Calculated properties

Ba3Ge2N2 in P21/m by r²SCAN+rVV10 => volume 25.6 Å³/atom [measured: volume 25.83 Å³/atom (diffraction)]
orthorhombic ZrNbP in Pnma, No. 62 by DFT (r2SCAN) => volume 17.1 Å³/atom [measured: volume 17.08 Å³/atom (diffraction)]